Calculated properties

1. MgCa<sub>2</sub>S<sub>3</sub> in P-3m1: HSE06 computed largest eigenvalue gap in the neighborhood of the Fermi level 3.576 eV, computed energy gap between occupied and unoccupied states 3.576 eV
2. Al<sub>2</sub>Ge<sub>2</sub>O<sub>7</sub> in P2<sub>1</sub>/m, indium incorporated on the germanium sublattice (site 1 of 2), substituted fraction x = 1/8: mTASK (remark: doubtful) computed largest eigenvalue gap in the neighborhood of the Fermi level 3.281 eV
3. ordered Cd<sub>0.25</sub>Hg<sub>0.25</sub>Zn<sub>0.5</sub>Te in Amm2, neutral vacancy on the cadmium sublattice, calculated in a cell of 32 atoms: DD-RSH-CAM (remark: doubtful: a hybrid seldom loses a moment, so this one has probably kept a false state from its start) computed largest eigenvalue gap in the neighborhood of the Fermi level 1.087 eV, computed energy gap between occupied and unoccupied states 0.000 eV, total magnetization of the cell 0.000 μ_B, maximum site-projected spin moment 0.000 μ_B
4. CsNiC3N3S3 in P21/c, neutral C vacancy (site 3 of 3), 44-atom cell: HSE06 computed largest eigenvalue gap in the neighborhood of the Fermi level 2.052 eV, computed energy gap between occupied and unoccupied states 2.052 eV, total magnetization of the cell 8 μ_B, maximum site-projected spin moment 1.701 μ_B
5. Sn<sub>2</sub>CrBaF<sub>8</sub> in P-1, copper incorporated on the tin sublattice, substituted fraction x = 1/6: rVV10 computed largest eigenvalue gap in the neighborhood of the Fermi level 0.954 eV, computed energy gap between occupied and unoccupied states 0.954 eV
6. AlLiCs<sub>2</sub>Cl<sub>6</sub> in Fm-3m, lead incorporated on the aluminum sublattice, substituted fraction x = 1/4: RS-DDH computed largest eigenvalue gap in the neighborhood of the Fermi level 4.558 eV, computed energy gap between occupied and unoccupied states 2.005 eV, total magnetization of the cell 1 μ_B, maximum site-projected spin moment 0.269 μ_B
7. AlCuSe<sub>2</sub> in P4<sub>2</sub>/m: LDA computed largest eigenvalue gap in the neighborhood of the Fermi level 2.381 eV, computed energy gap between occupied and unoccupied states 2.381 eV; vs observed: AlCuSe2 (I-42d): band gap = 2.67 eV (295 K)
8. MgCd3SeTe3 in P3m1, neutral F interstitial, 32-atom cell: HSE06 computed largest eigenvalue gap in the neighborhood of the Fermi level 1.413 eV, computed energy gap between occupied and unoccupied states 0.000 eV
9. LuYLa<sub>2</sub>O<sub>6</sub> in P2<sub>1</sub>/c, neutral lanthanum antisite on the yttrium site, calculated in a cell of 40 atoms: DD-RSH-CAM computed largest eigenvalue gap in the neighborhood of the Fermi level 7.525 eV, computed energy gap between occupied and unoccupied states 7.525 eV
10. ZnCd<sub>6</sub>S<sub>2</sub>Se<sub>5</sub> in R3m, indium incorporated on the cadmium sublattice (site 1 of 6), substituted fraction x = 1/24: LDA computed largest eigenvalue gap in the neighborhood of the Fermi level 0.334 eV, computed energy gap between occupied and unoccupied states 0.000 eV
11. CdI2-type SiS<sub>2</sub>, selenium incorporated on the sulfur sublattice, Se doping level: 3.12%: M11 computed largest eigenvalue gap in the neighborhood of the Fermi level 6.420 eV, computed energy gap between occupied and unoccupied states 6.420 eV
12. ordered Hf<sub>0.5</sub>Ti<sub>0.5</sub>GeO<sub>4</sub> in P2, neutral hydrogen interstitial defect, calculated in a cell of 24 atoms: PBEsol computed largest eigenvalue gap in the neighborhood of the Fermi level 2.921 eV, computed energy gap between occupied and unoccupied states 0.000 eV
13. ordered GaP<sub>0.75</sub>As<sub>0.25</sub> in Pm: mTASK computed largest eigenvalue gap in the neighborhood of the Fermi level 1.413 eV, computed energy gap between occupied and unoccupied states 1.413 eV; vs observed: GaP0.75As0.25 (alloy, F-43m): band gap = 2.12 eV (300 K, indirect, single-crystal epitaxial film, optical measurement)
14. ordered Cs<sub>1.5</sub>Rb<sub>0.5</sub>HgSn in Pm: MS0 computed largest eigenvalue gap in the neighborhood of the Fermi level 0.503 eV, computed energy gap between occupied and unoccupied states 0.503 eV
15. NbRb<sub>2</sub>SeCl<sub>5</sub> in I4mm: DD-RSH-CAM computed largest eigenvalue gap in the neighborhood of the Fermi level 3.764 eV, computed energy gap between occupied and unoccupied states 3.764 eV
16. Cd<sub>5</sub>MgSe<sub>2</sub>Te<sub>4</sub> in P3m1, neutral vacancy on the selenium sublattice (site 2 of 2), calculated in a cell of 36 atoms: HSE06 computed largest eigenvalue gap in the neighborhood of the Fermi level 1.521 eV, computed energy gap between occupied and unoccupied states 1.521 eV